Calculated properties

When Sc2GaAlN4 (P4mm) is calculated with MACE-MPA-0 (machine-learned potential), the lowest optical phonon at the zone centre (negative if imaginary) is -171.1 cm⁻¹. We ran HISS on NaZnAs (P-6m2) and found that its calculated smallest direct gap is 1.428 eV. When NaPbSb (F-43m) is calculated with BEEF-vdW, the energy of formation is -0.19 eV per atom. We ran r2SCAN+D3(BJ)-ATM on CaTeO4 (P2/c) and found that its energy of formation is -1.98 eV per atom. When Ti4WIr3 (I4/mmm) is calculated with r²SCAN, the energy of formation is -0.80 eV per atom. We ran r2SCAN-L on rutile TiO2 and found that its volume is 10.5 Å³ per atom. Experimentally, it has a volume of 10.38 Å³/atom (diffraction). We ran r²SCAN on Mn3Co4Ge (I4/mmm) and found that its volume is 11.5 Å³ per atom. We ran r²SCAN on BaIrNiAu (R3m) (on the lattice of BaIrNiCu) and found that its density of states within about 0.2 eV of the Fermi level is 0.577 states/eV per atom, its mean Fermi velocity is 3.399 10⁵ m/s, its Drude plasma energy (mean over directions) is 3.173 eV, its Drude plasma energy (in the basal plane) is 3.593 eV, its Drude plasma energy (along c) is 2.094 eV and its resistivity times mean free path, ρλ (mean over directions) is 23.11 10⁻¹⁶ Ω m². When Rb2HfBr4I2 (C2/m) is calculated with HISS, the calculated smallest direct gap is 4.324 eV. When Hg2Zn3Se4Te (R3m) (-1% biaxial strain in the (0001) plane) is calculated with r²SCAN, the volume is 26.2 Å³ per atom. When W2HfSi2C5 (P3m1) is calculated with PBEsol, the lowest optical phonon at the zone centre (negative if imaginary) is -26.02 cm⁻¹. When Sc2In2GaN5 (R-3m) is calculated with PET-OMAD-S (machine-learned potential), the volume is 11.4 Å³ per atom.